GFN1-xTB (tight binding) predicts that monoclinic Ti$_3$VC$_2$N$_2$ [No. 8] has a bulk modulus K of 248 GPa.

GFN1-xTB (tight binding) gives trigonal In$_3$AlGa$_2$P$_6$ [No. 157] a bulk modulus K of 71 GPa.

MACE-MPA-0 (machine-learned potential) predicts that rhombohedral NbVCSi [No. 160] has a bulk modulus K of 175 GPa.

r2SCAN meta-GGA gives cubic Pt [No. 225] a bulk modulus K of 274 GPa. In the lab, it shows a bulk modulus of 278 GPa.

PET-OMat-S (machine-learned potential) gives CuHf [Pm-3m] a bulk modulus K of 124 GPa.

r²SCAN+rVV10 gives cubic CsRbAu$_2$ [No. 225] a bulk modulus K of 17 GPa.

rigid-ion Morse (force field) predicts that CoNiTi2O6 [R3] has a bulk modulus K of 166 GPa.

optB88-vdW predicts that tetragonal In$_2$AlPSb$_2$ [No. 119] has a bulk modulus K of 46 GPa.

MACE-MPA-0 (machine-learned potential) gives trigonal Co$_2$PdSi$_6$ [No. 164] a bulk modulus K of 175 GPa.

PET-MAD-S 1.6 (machine-learned potential) gives trigonal InGaSb$_2$ [No. 156] a bulk modulus K of 44 GPa.

SevenNet-l3i5 (machine-learned potential) gives orthorhombic HfSiO$_4$ [No. 65] a bulk modulus K of 242 GPa.

DFT-LDA gives Ge2Y2Te5 [P-3m1] a bulk modulus K of 37 GPa.

PBE+D3(BJ) predicts that Hg3S2Se [C2] (remark: doubtful) has a bulk modulus K of 23 GPa.

SevenNet-0 (machine-learned potential) gives PbSO4 [Pmn21] a bulk modulus K of 38 GPa. Measurements on PbSO4 (Pnma) find a bulk modulus of 59 GPa (synchrotron X-ray diffraction in a diamond anvil cell).

DFT (PBE) predicts that hcp Al [No. 194] (relaxed from hcp) has a bulk modulus K of 74 GPa. In experiments on Al (Fm-3m), the bulk modulus is 70 GPa (typical value).

r2SCAN meta-GGA gives cristobalite-like BPO$_4$ a bulk modulus K of 64 GPa. In the lab, it shows a bulk modulus of 56 GPa (powder, high-pressure X-ray diffraction).